[HSE06+D3] triclinic C16H48Ge4Al2P2 (P-1, no. 2): volume = 10.1 Å3/atom
[r2SCAN+SOC] C6H6Te6 (P21/c): calculated min. direct gap = 2.056 eV
[HSE06+D3(BJ)] triclinic C20H10N4O2 (P-1, no. 2), at 2 GPa: me* = 1.53 m_e
[MEAM (force field)] MnNi5 (Cmmm): lowest optical-branch frequency at the BZ center (negative for an imaginary mode) = 181.2 cm⁻¹
[SCAN+rVV10] trigonal YTaN2 (P3m1, no. 156), ordered P3m1 structure with 38% unlike-atom pairs (remark: doubtful: it includes the strain energy of another functional's geometry): formation energy from the elements = -1.58 eV per atom
[LDA] MgYNi4 (F-43m): density of states within about 0.2 eV of the Fermi energy = 0.818 states/eV per atom
[HSE06+D3(BJ)] WTiMoS6 (P3m1): density of states within about 0.2 eV of the Fermi energy = 0.111 states/eV per atom
[HSE06+D3] SiBr4 (C2/c), at 8 GPa: unit-cell parameter a = 11.04 Å, cell parameter along the b axis = 4.963 Å, cell parameter along the c axis = 9.863 Å, D_calc = 4.784 g/cc, average nearest-neighbor distance = 2.161 Å, average Si-site bond length (4 nearest neighbors) = 2.161 Å [measured: SiBr4 (cubic, Pa-3) at ambient pressure: density 3.292 g/cm³ (194 K)]
[PBEsol] orthorhombic VFeCu4 (Cmmm, no. 65) (remark: doubtful): longitudinal wave velocity of the polycrystalline aggregate = 5.488 km s⁻¹, polycrystalline transverse sound velocity = 2.881 km s⁻¹, Debye temperature from elastic constants = 426.5 K
[PBEsol] tetragonal Ti7Mo (P4/mmm, no. 123): volume = 16.2 Å3/atom
[WC] 3C-SiC (F-43m, no. 216): calculated min. direct gap = 4.463 eV [measured: smallest direct gap 6.0 eV (cubic, 300 K)]
[PBEsol] monoclinic AgBi2F8 (C2/m, no. 12), at 20 GPa (remark: doubtful: the average over energy may be far from the value at the Fermi level itself, and can even change the other way): density of states within about 0.4 eV of the Fermi energy = 0.304 states/eV per atom
[r2SCAN] orthorhombic Y3HfN4 (Cmmm, no. 65): density of states within about 0.2 eV of the Fermi energy = 0.136 states/eV per atom
[SCAN+rVV10] CuFeSb (P4/nmm): density of states within about 0.2 eV of the Fermi energy = 0.404 states/eV per atom, spin polarization around the Fermi energy = -25.32 %, max. atomic spin moment ms = 2.679 Bohr magnetons [measured: ordered moment 1.5 μB (for Fe, neutron powder diffraction)]
[PBEsol+DMFT] tetragonal MnPd (P4/mmm, no. 123), (001)-plane biaxial strain: +1% (remark: not the ground state): largest long-lived d-shell local moment in the paramagnetic state = 3.940 Bohr magnetons, largest instantaneous d-electron local moment = 4.024 Bohr magnetons
[BLYP] η2-AlCu, (001)-plane biaxial strain: +2.25% (remark: doubtful): energy relative to the unstrained structure = 8.634 meV/atom
[PET-OMat-S (machine-learned potential)] RhNi7 (Fm-3m): longitudinal wave velocity of the polycrystalline aggregate = 5.886 km s⁻¹, polycrystalline transverse sound velocity = 3.174 km s⁻¹, Debye temperature from elastic constants = 470.3 K
[PBEsol] orthorhombic Ag12Sn3Au (Fmm2, no. 42) (remark: doubtful: the average over energy may be far from the value at the Fermi level itself, and can even change the other way): density of states within about 0.4 eV of the Fermi energy = 0.291 states/eV per atom
[r2SCAN] monoclinic HfAl2F8 (C2/m, no. 12): volume = 13.2 Å3/atom
[SevenNet-0 (machine-learned potential)] monoclinic Mn2SiGe (P2_1, no. 4): K0 = 127 GPa
[vdW-DF-cx] cubic Li2NiIn (F-43m, no. 216), same cell size and shape as Li2PtIn: density of states within about 0.2 eV of the Fermi energy = 0.516 states/eV per atom, average Fermi velocity = 6.281 10⁵ m/s, max. atomic spin moment ms = 0.000 Bohr magnetons, isotropic Poisson ratio (VRH) = 0.263, longitudinal wave velocity of the polycrystalline aggregate = 3.963 km s⁻¹, polycrystalline transverse sound velocity = 2.247 km s⁻¹
[SOGGA11] tetragonal CaTiO3 (I4/mcm, no. 140), -1.5% uniaxial strain parallel to [110]: volume = 11.5 Å3/atom [measured: unstrained CaTiO3 (I4/mcm): volume 11.76 Å³/atom (298 K, diffraction)]
[PBEsol] rhombohedral PdB2SiO6 (R-3, no. 148): density of states within about 0.2 eV of the Fermi energy = 0.969 states/eV per atom
[TM] Pt (R-3m), -1% biaxial strain in the (0001) plane: calculated bandgap energy = 0.00 eV [measured: unstrained Pt (Fm-3m): band gap 0 eV (a metal, no gap)]